Computed values

DFT-HSE06 run on ordered AlP0.5As0.5 (space group P-4m2, #115) finished: calculated largest gap near E_F = 2.175 eV, calculated electronic gap between occupied and empty levels = 2.175 eV
PBE+D3(BJ) run on Bi2Te3 (space group R-3m, #166), two-dimensional (2D) nanosheet, 2 layers finished: electron affinity (EA) = 4.42 eV; vs measured: Bi2Te3 (R-3m): electron affinity = 5.2 eV
DFT-r2SCAN run on alpha-PbO2, (100) facet, 7.6 Å film finished: surface energy per unit area = 1.27 J/m2
DFT (LDA) run on Ta3Al5 (space group P4/mmm, #123), neutral tantalum vacancy (VTa) (site 1 of 3), 32-atom cell, Ta-rich (remark: doubtful: it includes the strain energy of another functional's geometry) finished: formation energy E_f = 2.33 eV
LAK run on HfSnO4 (space group I41md, #109), (110) facet, 4.8 Å film finished: ionisation energy = 8.17 eV
MACE-MPA-0 (machine-learned potential) run on wurtzite GaP (space group P63mc, #186), (11-20) facet, 7.7 Å film finished: surface energy per unit area = 0.66 J/m2; vs measured: GaP (F-43m): surface energy = 1.5 J/m² (single crystal, (110) face, indentation bend fracture)
DFT-PBEsol run on ordered Sc0.6In0.4N (space group R-3m, #166) finished: formation energy per atom = -1.16 eV/atom
DFT (LDA) run on LiAlO2 (space group P41212) (remark: doubtful: it includes the strain energy of another functional's geometry) finished: formation energy per atom = -2.97 eV/atom; vs measured: formation enthalpy = -3.0799 eV/atom (γ, 298.15 K, solution calorimetry)
DFT-PBEsol run on ε-TaN (space group P-62m, #189), neutral tantalum vacancy (VTa) (6-fold site), 36-atom cell finished: mean radial displacement of the defect's first coordination shell (positive outward) = 0.059 Å, largest displacement of a host atom = 0.103 Å
DFT-PBE run on Co3PdGe4 (space group C2/m), (100) surface, 5.8 Å film finished: mean NN distance = 2.377 Å, vertical distance between the film's topmost and bottommost nuclei = 4.511 Å, minimum nearest-neighbour distance = 2.285 Å
DFT-PBEsol run on Mo3Sn (space group P63/mmc), (0001) surface, 4.7 Å film finished: average DOS within approximately ±0.2 eV of the Fermi level = 0.799 states/eV per atom
DFT-PBE run on NaFeAs (space group P4/nmm, #129), (100) facet, 5.9 Å film finished: work function Φ = 3.22 eV; vs measured: NaFeAs (P4/nmm): work function = 2.45 eV (on the (001) face, by laser photoemission, on a cleaved crystal)
DFT-PBEsol run on K4ZnPAs (space group Cm, #8) finished: volume = 34.5 Å^3/atom
DFT-r2SCAN run on Hf2Ti3CN4 (space group R-3m, #166) finished: formation energy per atom = -1.74 eV/atom
DFT-PBE run on ordered Mg0.5Zn0.5Se (space group R3m, #160), (11-20) facet, 4.1 Å film finished: electron affinity (EA) = 3.39 eV
DFT (LDA) run on NaSb (space group P21/c, #14), (001) facet, 11.0 Å film (remark: doubtful: it includes the strain energy of another functional's geometry) finished: surface energy per unit area = 0.30 J/m2
DFT-PBEsol run on L11 CuNi, (11-20) facet, 7.4 Å film finished: surface energy per unit area = 2.40 J/m2
DFT-PBE run on Pt2Mo-type VNi2 (space group Immm, #71), (001) facet, 15.0 Å film finished: work function Φ = 4.89 eV
PW91 run on TaNbO5 (space group Pm, #6), zirconium incorporated on the tantalum sublattice (ZrTa), 1 in 4 (remark: doubtful: it includes the strain energy of another functional's geometry) finished: ΔE_sub = 0.65 eV
DFT-PBEsol run on MgCdSSe (space group P3m1, #156), (11-20) facet, 6.2 Å film finished: ionisation energy = 6.01 eV
DFT-PBEsol run on Ga2AlInO6 (space group R3), neutral In-on-Ga antisite (site 1 of 2), 40-atom cell finished: mean radial displacement of the defect's first coordination shell (positive outward) = 0.117 Å, largest displacement of a host atom = 0.158 Å
DFT (LDA) run on HfSe (space group P-6m2, #187) (remark: doubtful: it includes the strain energy of another functional's geometry) finished: formation energy per atom = -1.32 eV/atom
WC run on zinc-blende AlP finished: calculated bandgap = 1.44 eV; vs measured: band gap = 2.41 eV (zincblende, 300 K, indirect)
rev-vdW-DF2 run on LiPdGa2 (space group Fm-3m, #225), (110) facet, 4.4 Å film (remark: doubtful: it includes the strain energy of another functional's geometry) finished: surface energy per unit area = 0.88 J/m2
PBEsol+D3 run on tetragonal BaSnF4 finished: m_e* = 0.61 m_e
optB86b-vdW run on FePI (space group Pmn21, #31), germanium incorporated on the phosphorus sublattice (GeP), 1 in 8 (remark: doubtful: the moment doesn't fit the electron count, so bands are partly filled on this k-mesh) finished: total spin moment m_s of the cell = 0.851 Bohr magnetons, maximum local spin moment = 0.290 Bohr magnetons
HSE06@PBE run on ZrSnHf4O12 (space group I222) finished: calculated bandgap = 5.59 eV
DFT-PBEsol run on ZrNi, (010) film, about 15 Å thick, with Ti for the outermost Zr finished: work function Φ = 4.07 eV
PBE+D4 run on theta-Al2Cu (space group I4/mcm), (101) surface, 5.7 Å film finished: average DOS within approximately ±0.2 eV of the Fermi level = 0.327 states/eV per atom
DFT-PBEsol run on ordered GaP0.4As0.6 (space group Imm2, #44) finished: B_0 = 75 GPa
optB88-vdW run on AgAl (space group R-3m, #166) finished: average DOS within approximately ±0.2 eV of the Fermi level = 0.360 states/eV per atom
DFT-PBE run on Si2CGe (space group Pmc21, #26) finished: average DOS within approximately ±0.4 eV of the Fermi level = 0.111 states/eV per atom